Calculated properties

DFT (PBEsol) gives monoclinic Mg₃CdZn₄O₈ (Pm) (strained +1.5% in shear between [001] and [010]) (remark: doubtful: the differences between the cells may be largely numerical noise or rounding) an electron band mass of 0.21 m₀.

r2SCAN meta-GGA gives rhombohedral Mg₆ZnO₇ (R3̄m) (uniaxially strained by -1% along [112̄0]) an electron band mass of 0.49 m₀.

DFT (PBEsol) gives tetragonal La₂GaAlO₆ (P4/mmm) an electron band mass of 0.53 m₀.

DFT-LDA predicts that cubic ordered ZnTe₀.₇₅Se₀.₂₅ (P4̄3m) has an electron band mass of 0.09 m₀.

revPBE predicts that brannerite CdV₂O₆ (+3% equibiaxial strain in (010), other strain components zero) has an electron band mass of 1.83 m₀.

PBE+D3(BJ) predicts that orthorhombic SnGe₂SiO₈ (Pmmm) has an electron band mass of 0.22 m₀.

DFT (PBEsol) gives MgZn4O5 (C2/m) (+1.5% uniaxial strain along [001]) an electron band mass of 0.21 m₀.

DFT-LDA predicts that monoclinic Sr₂CP₂Cl₂ (C2/m) has an electron band mass of 1.94 m₀.

GLLB-SC predicts that monoclinic ordered AlP₀.₈₇₅As₀.₁₂₅ (Cm) (remark: doubtful) has an electron band mass of 0.24 m₀.

AM05 gives orthorhombic Si₂CO₆ (C222) an electron band mass of 0.67 m₀.

DFT (PBE) gives tetragonal ordered Ge₀.₁₂₅Si₀.₈₇₅ (P4̄m2) (-3% (001) biaxial strain) (remark: doubtful: the gap is so narrow that the bands may be inverted) an electron band mass of 0.39 m₀.

Experiment gives SrTiO3 (Pm-3m) an electron mass of 1.5 mₑ (a cyclotron mass, at a low temperature, by quantum oscillations, on electron-doped single crystals). DFT (PBE) gives cubic SrTiO3 (Pm-3m) (+3% uniaxial strain along [111]) an electron band mass of 0.58 m₀.

DFT (PBEsol) gives orthorhombic Y₃BiO₄Se₂ (Amm2) (remark: doubtful) an electron band mass of 0.93 m₀.

DFT-LDA gives rhombohedral TiSi₂N₄ (R3m) an electron band mass of 0.77 m₀.

r2SCAN meta-GGA gives tetragonal Ca₂TiSnO₆ (P4/mmm) (remark: doubtful) an electron band mass of 0.69 m₀.

PBE+D3(BJ) predicts that Mo3WS8 (Imm2) (+0.5% biaxial strain in the (010) plane) (remark: doubtful) has an electron band mass of 0.60 m₀.

Measurements on TiO2 (anatase, I41/amd) find an electron mass of 1 m_e (approximate). DFT-LDA predicts that rutile TiO2 (P42/mnm) (remark: doubtful) has an electron band mass of 0.80 m₀.

RPBE gives matlockite (PbFCl) (P4/nmm) (-3% biaxial strain in the (001) plane) an electron band mass of 0.49 m₀.

r2SCAN meta-GGA gives cubic Na₄MoWO₈ (F4̄3m) (+2.4% strain along [110], no Poisson relaxation) (remark: doubtful) an electron band mass of 7.89 m₀.

DFT (PBEsol) gives trigonal Be₂Cd₄Se₃Te₃ (P3m1) an electron band mass of 0.08 m₀.

DFT (PBEsol) predicts that monoclinic KLiNb₂O₆ (C2) (+2.4% (001) biaxial strain) (remark: doubtful) has an electron band mass of 3.01 m₀.

DFT (PBE) gives rhombohedral K₄CdP₂ (R3̄m) an electron band mass of 0.27 m₀.

PBE+D3 predicts that AlB3N4 (Imm2) has an electron band mass of 0.65 m₀.

LAK gives monoclinic Sc₂GaAlO₆ (Cm) an electron band mass of 1.63 m₀.